formula  space group  case  expt.  method  remark  result
ordered WS₁.₅Se₀.₅  Imm2  -  -  HSE  -  E_form -0.56 eV per atom
SrMgZn₂  Amm2  -  -  r²SCAN+SOC  -  atomic volume 24.9 Å³ per atom
Ta₂Nb₂CN  P3m1  +1% (112̄0) biaxial strain  -  GGA-PBEsol  without LO-TO splitting  highest-frequency Γ mode without LO–TO splitting 654 1/cm
Y₂S₃  R3̄c  -  Y2S3 (monoclinic, P21/m): band gap = 2.58 eV  AM05  -  calculated energy band gap 2.38 eV
BaMgAu₂In₂  P3̄m1  -  -  HSEsol  -  average DOS within approximately ±0.2 eV of the Fermi level 0.367 states/eV per atom; Voigt–Reuss–Hill shear modulus 18.75 GPa; polycrystalline Young's modulus (Hill) 50.82 GPa; elastic tensor component C11 103.4 GPa; elastic tensor component C12 77.12 GPa; elastic tensor component C13 27.29 GPa
NbTiC2  Pmmn  -  -  PET-OMAD-S (machine-learned potential)  -  frequency of the lowest Γ-point optical mode (negative values denote imaginary frequencies) 167.7 1/cm
Rb₂TlTaSe₄  I4̄2m  -  -  GGA-PBEsol  -  atomic volume 33.0 Å³ per atom
BN  P6̄m2  at 1.5 GPa  BN (F-43m) at ambient pressure: volume = 5.91 Å³/atom (diffraction)  DFT-LDA  -  atomic volume 8.3 Å³ per atom
PbO2  I4/m  -3% uniaxial strain along [110]  unstrained PbO2 (P42/mnm): volume = 13.88 Å³/atom (diffraction)  GGA-PBEsol  -  atomic volume 17.5 Å³ per atom
CuAu-ordered CuInS₂  -  -  a = 3.932, c = 5.498 Å (single crystal, single-crystal X-ray diffraction); CuInS2 (tetragonal, I-42d): density = 4.73 g/cm³  HSE  -  a-axis lattice constant 3.949 Å; lattice parameter c 5.523 Å; ρ_calc 4.676 g/cm^3; average nearest-neighbor distance 2.377 Å; distance from indium to the closest atom in its first coordination shell 2.479 Å; largest In–ligand distance in the first coordination shell 2.479 Å
Ni2AuAl  P4/mmm  -  -  HSE  -  frequency of the lowest Γ-point optical mode (negative values denote imaginary frequencies) 124.7 1/cm
AuIn₃P₂Te₂  P4̄m2  -  -  GGA-PBEsol  -  bulk modulus 57 GPa
TiS  P6̄m2  -  -  rev-vdW-DF2  -  average DOS within approximately ±0.4 eV of the Fermi level 0.351 states/eV per atom
ordered Ba₀.₅Sr₀.₅GeO₃  Fm3̄m  -  -  rigid-ion Morse (force field)  without LO-TO splitting  highest-frequency Γ mode without LO–TO splitting 842 1/cm
BaLaCu2As2  P-3m1  -  -  r²SCAN  -  basal-plane resistivity due to electron-phonon scattering at 300 K 68.35 μΩ cm; c-axis electron-phonon resistivity at 300 K 922.4 μΩ cm; total EPC strength λ 0.455; electron MFP at 300 K 3.256 nm
Co₃V₂O₈  P1̄  -  -  r²SCAN  -  largest local spin magnetic moment μ_spin 2.571 Bohr magnetons
NaGaO2  I-42d  -2% biaxial strain in the (100) plane  -  r²SCAN  -  calculated energy band gap 3.50 eV
Ba3Zn2  P-3m1  -  -  r²SCAN  -  ρ_calc 4.458 g/cm^3; average nearest-neighbor distance 3.377 Å; a-axis lattice constant 5.778 Å; lattice parameter c 6.993 Å; average Zn-site bond length (11 nearest neighbors) 3.640 Å
ordered CaHf₀.₅Zr₀.₅Sb₀.₅P₁.₅  Pm  biaxially strained by +1% in the (001) plane, cell otherwise fixed  -  GGA-PBEsol  -  frequency of the lowest Γ-point optical mode (negative values denote imaginary frequencies) 81.04 1/cm
NiCu₂  P6̄2m  -  -  DFT-LDA  -  calculated energy band gap 0.00 eV
Li₂ThGeSe₂S₂  P2/m  -  -  r²SCAN  -  electron effective mass m* 0.70 m_e
TiZn₃  P4/mmm  -  TiZn3 (Pm-3m): volume = 15.20 Å³/atom (diffraction)  vdW-DF3-opt2  -  atomic volume 14.3 Å³ per atom
ZrTe₂  P6₃mc  -  -  rVV10  -  frequency of the lowest Γ-point optical mode (negative values denote imaginary frequencies) 18.55 1/cm
SnGe₅  P6₃mc  -  -  HSE  doubtful: it includes the strain energy of another functional's geometry  E_form 0.06 eV per atom